Simulation summary

crystal, symmetry, case, method, remark, result, measured
AlBiFe2O6, "R3, #146", -, r²SCAN, -, maximum local spin moment 3.959 μ_B, -
ordered Zr0.5Ti0.5O2, "Pc, #7", (010) in-plane biaxial strain of -1.2%, LDA, doubtful, orientationally averaged effective hole mass (harmonic average) 2.387 m₀, -
lonsdaleite (C), P63/mmc, -, non-SCC DFTB (tight binding), -, electron effective mass 0.49 m₀, "C (diamond, Fd-3m): electron mass 0.386 m_e (single crystal, conductivity, time-resolved cyclotron resonance)"
GaAl2Sb3, "Cm, #8", Cm-ordered, PBE, -, theoretical band gap 0.5 eV, -
K2PtC2, "P-3m1, #164", -, HSE06@PBE, -, theoretical band gap 1.7 eV, -
BST 50/50 (BaSrTi2O6), "P4/mmm, #123", +2.4% uniaxial deformation along [100], GW (G₀W₀@PBE), -, theoretical minimum direct band gap 3.168 eV, "BaSrTi2O6 (alloy, Pm-3m): smallest direct gap 3.96 eV (film, optical transmittance)"
ordered GaSe0.5S0.5, -, 2D form, PBE+SOC, -, theoretical minimum direct band gap 2.128 eV, -
Cd3ZnS3Se, "R3m, #160", "+2.4% (10-10) biaxial strain, out-of-plane dimension fixed", Stillinger-Weber (force field), -, E(ε) − E(0) 13.17 meV atom⁻¹; average in-plane stress (σ_xx + σ_yy)/2 (tensile > 0) 3.485 GPa, -
trigonal tellurium, "P3121, #152", 1.5 GPa, PBE+D3(BJ), -, unit-cell parameter a 4.216 Å; c-axis lattice parameter 5.954 Å; density ρ 6.936 g/cm³; ⟨d_NN⟩ 2.912 Å, "Te (P3221) at ambient pressure: a = 4.456, c = 5.928 Å (293 K, selected value from a critical compilation); Te (hexagonal (trigonal symmetry), P3121) at ambient pressure: density 6.24 g/cm³ (298 K)"
YSn3, "Fm-3m, #225", -, LDA, -, electronic density of states near the Fermi level (within about 0.2 eV) 0.714 states/eV per atom; mean Fermi velocity ⟨v_F⟩ 6.079 10⁵ m/s, -
ordered Zr0.5Ti0.5N, "P4/mmm, #123", -0.5% uniaxial deformation along [001], PBE, -, electronic density of states near the Fermi level (within about 0.2 eV) 0.403 states/eV per atom; mean Fermi velocity ⟨v_F⟩ 7.514 10⁵ m/s, -
BaMo2As2, "I4/mmm, #139", -, RPBE, -, electronic density of states near the Fermi level (within about 0.2 eV) 0.667 states/eV per atom, -
cubic perovskite CsCdBr3, Pm-3m, -, LDA (VWN), -, electron effective mass 0.12 m₀, -
theta-aluminum(III) oxide, -, -, PBE, -, mean atomic volume 10 Å³/atom, volume 9.37 Å³/atom (diffraction)
K2Hg3Pb2S8, "C2, #5", -, PET-OMat-S (machine-learned potential), -, enthalpy of formation -0.4 eV/atom, -
Si3GeSSe7, -, sheet, PBE, doubtful, electron work function 5.4 eV, -
Ga3InSb4, P3m1, -, PBEsol, -, incompressibility 48 GPa, -
In3GaP2As2, Cm, +0.8% biaxial strain in the (010) plane, PBE, -, maximum first-shell bond length around arsenic 2.679 Å; out-of-plane strain normal to (010) -0.490 %, -
Ga2AlN3, Cmc21, -2.4% biaxial strain in the (001) plane, HSE06@PBE, -, theoretical band gap 4.1 eV, "Ga2AlN3 (alloy, P63mc): band gap 4.09 eV (film, photoluminescence peak)"
germanium(II) selenide (GeSe), -, "2D form, uniaxially strained by +0.8% along a shortest lattice vector", SevenNet-0 (machine-learned potential), -, E(ε) − E(0) 0.119 meV atom⁻¹; uniaxial membrane stress (negative in compression) 0.117 N/m, -
CdSnO2, "Pm, #6", -, rev-vdW-DF2, -, enthalpy of formation -1.1 eV/atom, -
SnZrS4, -, 2D form, revPBE, -, ionization potential 6.5 eV, -
HfTa2C3, I4/mmm, -, MACE-MPA-0 (machine-learned potential), -, incompressibility 343 GPa, -
ordered W0.75Mo0.25O3, "P4/mmm, #123", (110) in-plane biaxial strain of -1%, PET-OMat-S (machine-learned potential), -, mean atomic volume 14 Å³/atom, -